First-principles data

HfZr2Se6 (space group No. 148) was studied in r2SCAN+D3(BJ), where its length of lattice vector a equals 6.536 Å, its unit-cell edge length c equals 18.55 Å, its density equals 6.060 g/cm³, its average nearest-neighbor distance equals 2.672 Å and its average layer spacing d_avg equals 6.183 Å.
β-PbO (space group No. 57) was studied in PBE+D3(BJ), where its length of lattice vector a equals 5.875 Å, its lattice constant b equals 5.541 Å, its unit-cell edge length c equals 4.769 Å, its density equals 9.550 g/cm³, its average nearest-neighbor distance equals 2.250 Å and its average layer spacing d_avg equals 5.875 Å. Experimentally, it has a = 5.893, b = 5.49, c = 4.753 Å (orthorhombic beta, powder, 295 K, Pbcm setting, neutron diffraction, on the paper's own axes) and a density of 9.64 g/cm³ (massicot (orthorhombic)).